{"formula": "MnBr2", "case": "sheet", "xc": "LDA (VWN)", "net magnetic moment μ [μB per atom]": 1.67}
{"formula": "ordered Ge0.25Si0.75O2", "sg": "P312, no. 149", "xc": "PBE", "total-energy difference E − E(ordered P3) [meV per atom]": -0.716}
{"formula": "ordered CdSe0.5Te0.5", "sg": "P3m1, no. 156", "case": "ε_biax = +3% in the (0001) plane", "xc": "PBE", "volume [Å³/atom]": 34.4}
{"formula": "zirconium silicate (ZrSiO4)", "sg": "P21/c, no. 14", "xc": "PBEsol", "remark": "without LO-TO splitting", "highest phonon wavenumber at q = 0 (without LO–TO splitting) [cm-1]": 832, "experiment": "ZrSiO4 (zircon, tetragonal, I41/amd): highest zone-centre phonon 1008 cm⁻¹ (Raman spectroscopy)"}
{"formula": "calcium lead selenide Ca3PbSe", "sg": "Pm-3m, no. 221", "case": "at p = 1 GPa", "xc": "RPBE+D3", "volume [Å³/atom]": 32.8}
{"formula": "Mg2SnSiN4", "sg": "C2, no. 5", "case": "at p = 8 GPa", "xc": "PBE", "calculated E_gap [eV]": 2.35}
{"formula": "AlGa2N3", "sg": "Cmc21", "case": "+3.6% uniaxial strain along [010], other dimensions held", "xc": "PBEsol", "average nearest-neighbour interatomic distance [Å]": 1.929, "shortest N nearest-neighbour distance [Å]": 1.909, "d_max from N to its first coordination shell [Å]": 1.982}
{"formula": "murdochite-type Ni6MnO8", "sg": "Fm-3m, no. 225", "xc": "r²SCAN", "maximum site-projected spin moment [μ_B]": 2.930}
{"formula": "Ga2AlPAs2", "sg": "C2, no. 5", "case": "ε_biax = +1.5% in the (001) plane", "xc": "GFN1-xTB (tight binding)", "volume [Å³/atom]": 23.0}
{"formula": "RuCu intermetallic", "sg": "P4/mmm, no. 123", "xc": "r²SCAN", "softest optical mode frequency at q = 0 (negative if unstable) [cm-1]": 155.0}
{"formula": "HfTi7N8", "sg": "P2/m", "case": "-1% biaxial strain in the (100) plane", "xc": "r²SCAN", "volume [Å³/atom]": 9.7}
{"formula": "Hf2TiTe6", "sg": "P-3m1", "xc": "LDA", "remark": "doubtful: it includes the strain energy of another functional's geometry", "heat of formation [eV atom⁻¹]": -0.76}